First-principles data

According to DFT (PBEsol), MoAl [Cmmm, no. 65] (remark: without LO-TO splitting) has a maximum zone-center phonon frequency (no LO-TO splitting) of 364 cm^-1.

At the DFT (PBEsol) level, silver tetrachloroaluminate [P$\bar{4}$2c, no. 112] (remark: without LO-TO splitting) shows a maximum zone-center phonon frequency (no LO-TO splitting) of 497 cm^-1.

At the DFT (PBEsol) level, KLiTe2 [P63/mmc] (at 6 GPa) (remark: without LO-TO splitting) shows a maximum zone-center phonon frequency (no LO-TO splitting) of 272 cm^-1.

At the MACE-MPA-0+D3(BJ) (machine-learned potential) level, zirconium diselenide [P$\bar{3}$m1, no. 164] (remark: without LO-TO splitting) shows a maximum zone-center phonon frequency (no LO-TO splitting) of 228 cm^-1.

At the MACE-MPA-0 (machine-learned potential) level, Pb2TiSnO6 [Amm2] (remark: without LO-TO splitting) shows a maximum zone-center phonon frequency (no LO-TO splitting) of 735 cm^-1.

At the MACE-MPA-0 (machine-learned potential) level, ScPb$_2$NbO$_6$ [Amm2, no. 38] (remark: without LO-TO splitting) shows a maximum zone-center phonon frequency (no LO-TO splitting) of 696 cm^-1.

According to GFN1-xTB (tight binding), wurtzite GaN [P63mc] (remark: without LO-TO splitting) has a maximum zone-center phonon frequency (no LO-TO splitting) of 461 cm^-1. As measured, it has a highest zone-centre phonon of 692 cm⁻¹ (300 K, inelastic x-ray scattering).

According to DFT (PBEsol), NiCo$_2$Te$_4$ [Fd$\bar{3}$m, no. 227] (remark: without LO-TO splitting) has a maximum zone-center phonon frequency (no LO-TO splitting) of 251 cm^-1.

At the DFT (r2SCAN) level, Ruddlesden-Popper Sr2ZrO4 [I4/mmm] (remark: without LO-TO splitting) shows a maximum zone-center phonon frequency (no LO-TO splitting) of 597 cm^-1.

At the DFT-LDA level, CoPd$_2$NiGe$_4$ [Pm, no. 6] (remark: without LO-TO splitting) shows a maximum zone-center phonon frequency (no LO-TO splitting) of 289 cm^-1.

At the PET-MAD-S 1.6 (machine-learned potential) level, magnesium silicon nitride [P3m1, no. 156] (in the unit cell of MgGeN$_2$) (remark: without LO-TO splitting) shows a maximum zone-center phonon frequency (no LO-TO splitting) of 1003 cm^-1. Experimentally, unstrained MgSiN2 (wurtzite-derived orthorhombic, Pna21) has a highest zone-centre phonon of 1026 cm⁻¹ (powder, Raman).

At the DFT (PBE) level, In$_3$PAs$_2$ [Imm2, no. 44] (remark: without LO-TO splitting) shows a maximum zone-center phonon frequency (no LO-TO splitting) of 293 cm^-1.

At the SCAN level, InAlSb2 [P-4m2] (+4.5% shear strain between [001] and [110]) (remark: without LO-TO splitting) shows a maximum zone-center phonon frequency (no LO-TO splitting) of 321 cm^-1.

At the r2SCAN+D3(BJ) level, gallium antimonide (in the unit cell of InSb) (remark: without LO-TO splitting) shows a maximum zone-center phonon frequency (no LO-TO splitting) of 176 cm^-1. When unstrained GaSb (zinc blende, F-43m) is measured, the highest zone-centre phonon is 225.6 cm⁻¹ (Raman scattering).

At the PET-OMat-S (machine-learned potential) level, rock-salt GeC [Fm-3m] (-1.5% biaxial strain in the (001) plane) (remark: without LO-TO splitting) shows a maximum zone-center phonon frequency (no LO-TO splitting) of 267 cm^-1.

According to PET-OMat-S (machine-learned potential), Ge$_7$Sn$_5$ [R3, no. 146] (remark: without LO-TO splitting) has a maximum zone-center phonon frequency (no LO-TO splitting) of 242 cm^-1.

According to revPBE, SrHfP$_2$ [R$\bar{3}$m, no. 166] (external pressure of 1 GPa) (remark: without LO-TO splitting) has a maximum zone-center phonon frequency (no LO-TO splitting) of 322 cm^-1.

At the MACE-MPA-0+D3(BJ) (machine-learned potential) level, LaSc2BiO6 [R3] (remark: without LO-TO splitting) shows a maximum zone-center phonon frequency (no LO-TO splitting) of 649 cm^-1.

At the DFT (r2SCAN) level, CuCd [Pm$\bar{3}$m, no. 221] (remark: without LO-TO splitting) shows a maximum zone-center phonon frequency (no LO-TO splitting) of 163 cm^-1.

According to DFT (r2SCAN), hexagonal vanadium diboride (remark: without LO-TO splitting) has a maximum zone-center phonon frequency (no LO-TO splitting) of 939 cm^-1.

According to MACE-MPA-0 (machine-learned potential), NbTaN2 [P-6m2] (remark: without LO-TO splitting) has a maximum zone-center phonon frequency (no LO-TO splitting) of 566 cm^-1.

At the PET-MAD-S 1.6 (machine-learned potential) level, Hf2PtNiGe2 [P-4m2] (remark: without LO-TO splitting) shows a maximum zone-center phonon frequency (no LO-TO splitting) of 242 cm^-1.

At the rev-vdW-DF2 level, ordered Sn$_{0.5}$Ge$_{0.5}$Te [R3m, no. 160] (remark: without LO-TO splitting) shows a maximum zone-center phonon frequency (no LO-TO splitting) of 149 cm^-1.

According to MACE-MPA-0+D3(BJ) (machine-learned potential), RbBiZr2O6 [P4/mmm] (remark: without LO-TO splitting) has a maximum zone-center phonon frequency (no LO-TO splitting) of 787 cm^-1.

According to DFT (PBE), magnesite (MgCO3) [R-3c] (remark: without LO-TO splitting) has a maximum zone-center phonon frequency (no LO-TO splitting) of 1416 cm^-1. In experiments on it, the highest zone-centre phonon is 1446 cm⁻¹ (single crystal, Raman).

According to PBE+D3(BJ), HfSnSSe$_3$ [P3m1, no. 156] (external pressure of 4.5 GPa) (remark: without LO-TO splitting) has a maximum zone-center phonon frequency (no LO-TO splitting) of 337 cm^-1.

According to DFT (PBE), GeSi2N4 [I-42d] (remark: without LO-TO splitting) has a maximum zone-center phonon frequency (no LO-TO splitting) of 905 cm^-1.

According to DFT (PBE), BaPbPI [Pmm2] (on the lattice of BaPbAsI) (remark: without LO-TO splitting) has a maximum zone-center phonon frequency (no LO-TO splitting) of 233 cm^-1.

According to MACE-MPA-0 (machine-learned potential), CoPtB [Ima2] (remark: without LO-TO splitting) has a maximum zone-center phonon frequency (no LO-TO splitting) of 451 cm^-1.

At the DFT (PBE) level, MgAl$_2$SiO$_6$ [P$\bar{6}$m2, no. 187] (remark: without LO-TO splitting) shows a maximum zone-center phonon frequency (no LO-TO splitting) of 942 cm^-1.

At the PBE+D3(BJ) level, zirconium ditelluride [P$\bar{3}$m1, no. 164] (-2% (0001) biaxial strain) (remark: without LO-TO splitting) shows a maximum zone-center phonon frequency (no LO-TO splitting) of 232 cm^-1.

According to DFT (PBEsol), wurtzite GaP [P63mc] (+1.5% uniaxial strain along [1-100]) (remark: without LO-TO splitting) has a maximum zone-center phonon frequency (no LO-TO splitting) of 365 cm^-1. In the lab, unstrained GaP (F-43m) shows a highest zone-centre phonon of 364.2 cm⁻¹ (far-infrared ellipsometry).